## wurtzite cadmium selenide
r2SCAN results
cell volume per atom: 28.9 Å³ per atom
experiment: volume = 28.05 Å³/atom (diffraction)

## Cu3Si (space group Pm-3m), on the lattice of Cu3Ge
PET-MAD-S 1.6 (machine-learned potential) results
remark: without LO-TO splitting
highest optical phonon frequency at Γ: 250 cm⁻¹

## intermetallic Hf3Ru (space group Immm, no. 71)
optPBE-vdW results
cell volume per atom: 19.7 Å³ per atom

## AsS3Y4 (space group I4/mmm, no. 139)
r²SCAN+SOC results
cell volume per atom: 22.0 Å³ per atom

## intermetallic BaSn2 (space group Pnma, no. 62)
r²SCAN+rVV10 results
remark: doubtful
computed smallest valence-to-conduction band gap at the same k-point: 0.503 eV

## PdP2 (palladium diphosphide) (space group C2/c, no. 15), -1.6% uniaxial strain along [001]
B3PW91 results
computed bandgap energy: 1.42 eV
experiment: unstrained PdP2 (C2/c): band gap = 0.65 eV

## SrHgIn2Ge (space group I4mm)
MS2 results
remark: doubtful: it includes the strain energy of another functional's geometry
formation energy per atom: -0.35 eV atom⁻¹

## magnesium zinc oxide MgZn3O4 (space group Cmmm, no. 65), -2.4% uniaxial strain along [100], other dimensions held
PBEsol results
elastic strain energy: 5.629 meV atom⁻¹
axial stress under uniaxial loading (tensile positive): -7.556 GPa

## tin mercury zinc telluride SnHg2ZnTe4 (space group P-4m2, no. 115)
HSE06 results
remark: without LO-TO splitting
highest optical phonon frequency at Γ: 170 cm⁻¹

## Ta8Pd (space group I4/mmm), at 3 GPa
SevenNet-l3i5 (machine-learned potential) results
cell volume per atom: 17.8 Å³ per atom

## AsGa4PSb2 (space group R3m, no. 160), at 1.5 GPa
r2SCAN results
a: 4.106 Å
cell parameter along the c axis: 40.35 Å
mass density: 5.314 g cm⁻³
average nearest-neighbour interatomic distance: 2.455 Å
shortest Sb–neighbor distance in the first coordination shell: 2.563 Å
distance from antimony to the furthest atom in its first coordination sphere: 2.633 Å

## lanthanum yttrium scandium oxide La2YScO6 (space group P-6m2, no. 187)
PBEsol results
CBM effective mass: 0.53 m₀

## intermetallic Ag2Al5 (space group C2/m, no. 12)
PBEsol results
electron-phonon resistivity at 300 K: 7.4 μΩ cm

## Fr2Ag3I2Br3 (space group C2/m)
r²SCAN+SOC results
cell volume per atom: 37.2 Å³ per atom

## In4S2Te3Se (space group P1)
PBEsol results
computed bandgap energy: 0.85 eV

## intermetallic CuPd2 (space group I4/mmm, no. 139)
LDA results
electronic density of states near the Fermi level (within about 0.2 eV): 1.225 states/eV per atom
⟨v_F⟩: 3.139 10⁵ m/s